Calculated properties

Al1 B2 N2 P1 in #156 ((0001) in-plane biaxial strain of -3%, no out-of-plane cell relaxation) was studied in DFT-r2SCAN, where its energy relative to the unstrained cell equals 29.45 meV/atom and its mean in-plane stress, positive in tension equals -17.17 GPa.
Within HSE06@PBE, O8 Pb1 Sr1 W2 in #82 is found to have a calculated band gap of 4.74 eV.
Ru2 Ta1 Ti1 in #123 was studied in DFT-PBE, where its energy of formation equals -0.53 eV per atom.
BeTe in F-43m (-0.8% biaxial strain in the (001) plane) was studied in PBEsol+D3, where its calculated smallest direct gap equals 3.549 eV. Experimentally, unstrained BeTe (F-43m) has a smallest direct gap of 4.1 eV (298 K).
C1 Nb2 in #164 (under 3 GPa pressure) was studied in PET-OMAD-S (machine-learned potential), where its volume equals 13.6 Å³ per atom.
Within DFT-r2SCAN, C2 Nb1 Si1 in #156 is found to have a density of states within about 0.2 eV of the Fermi level of 0.593 states/eV per atom, a mean Fermi velocity of 2.904 10⁵ m/s, a shear modulus (Hill average) of 95.02 GPa, a Young's modulus (Hill average) of 245.9 GPa, an elastic constant C11 of 356.5 GPa and an elastic constant C12 of 121.2 GPa.
Within DFT-PBE, VIr3 in Pm-3m is found to have a volume of 14.1 Å³ per atom. When it is measured, the volume is 13.83 Å³/atom (diffraction).
c-BP (-3% isotropic strain within the (001) plane) was studied in DFT-PBE, where its mean electronic relative permittivity equals 9.221, its long-wavelength refractive index (mean over directions) equals 3.037 and its birefringence (extraordinary less ordinary index) equals 0.113. As measured, unstrained BP (F-43m) has a refractive index of 3.32 (at 488 nm, 298 K, Brewster angle). As measured, unstrained BP (zinc-blende, F-43m) has an electronic permittivity of 8.2.
C2 Si1 Ti1 in #156 was studied in DFT-PBEsol (remark: doubtful), where its mean electronic relative permittivity equals 14.05, its mean lattice thermal conductivity at 300 K equals 86.62 W/(m K), its lattice thermal conductivity across the c axis at 300 K equals 101.9 W/(m K), its lattice thermal conductivity along the c axis at 300 K equals 56.08 W/(m K), its mean lattice thermal conductivity at 300 K with a single isotope of each element equals 92.50 W/(m K) and its long-wavelength refractive index (mean over directions) equals 3.748.
Within DFT-PBEsol, B1 Mo1 W1 in #156 is found to have a volume of 12.7 Å³ per atom.
Within PET-OMAD-S (machine-learned potential), ordered In0.5Al0.5Sb in #115 is found to have a mean lattice thermal conductivity at 300 K of 13.08 W/(m K), a lattice thermal conductivity across the c axis at 300 K of 13.95 W/(m K), a lattice thermal conductivity along the c axis at 300 K of 11.34 W/(m K) and a mean lattice thermal conductivity at 300 K with a single isotope of each element of 13.15 W/(m K).
Within PET-OMat-S (machine-learned potential), Mo3 Nb2 in #166 is found to have a lowest optical phonon at the zone centre (negative if imaginary) of 193.7 cm⁻¹.